Compound	Space group	System	experiment	Method	Remark	Result
ThFe2SiC	Cmcm	double counting: fixed, bands: pbesol, kelvin: 600	-	PBEsol+DMFT at 600 K with a fixed double counting	-	DMFT magnetic-ion character of the band-edge states (lesser of the two edge values, 0 if there is no gap or a broad band defines it) 0.00 %
Ti3Nb2Sb	P-3c1	-	-	PET-OMat, harmonic, on a structure that the potential relaxed and DFT didn't	-	lowest Γ-point optical phonon frequency from a machine-learned potential (negative if imaginary) 81 cm-1; highest Γ-point phonon frequency without LO-TO splitting (machine-learning potential) 286 cm-1; MLIP-predicted frequency of the softest cell-doubling mode (negative for an unstable mode) 48 cm-1; largest imaginary phonon frequency from a machine-learning potential (given as negative, 0 if none) 0 cm-1; highest phonon wavenumber calculated with a machine-learning force field 286 cm-1; average phonon frequency from a machine-learning interatomic potential 157 cm-1
SrScO2	P4/mmm	-	-	r2SCAN+rVV10	-	V/N 15 A^3/atom
BaCr2RuO6	P-1	-	-	r2SCAN+U	-	V/N 12 A^3/atom
Cu2ZrO3	P-1	-	-	DFT (r2SCAN)	-	formation energy -2.1 eV per atom
ScFeC2	P4/nmm	-	-	DFT (r2SCAN)	-	V/N 10 A^3/atom
Fe7Ta3O18	P312	-	-	DFT (r2SCAN)	the magnetic order is undecided	maximum on-site magnetic moment 3.90 Bohr magnetons; Js 0.17 T; E(lowest non-FM order) − E(FM) -335.9 meV per magnetic atom
copper monotelluride	P-3m1	spin polarisation off	CuTe (Pmmn): volume = 21.37 Å³/atom (diffraction)	r2SCAN+rVV10	-	V/N 23 A^3/atom
metaboric acid	Iba2	-	-	r2SCAN+rVV10	-	net spin moment 0.0 μB/atom
sulfur	P3121	-	S (Fddd): volume = 25.52 Å³/atom (diffraction)	r2SCAN+rVV10	-	V/N 25 A^3/atom
silver metasilicate(001) surface	P212121	-	-	DFT (r2SCAN)	-	E_surf 0.7 J m⁻²
Mn7Ge	Imm2	-	-	DFT (r2SCAN)	-	maximum on-site magnetic moment 3.61 Bohr magnetons; Js 0.00 T; abs(P(EF)) 0.00 %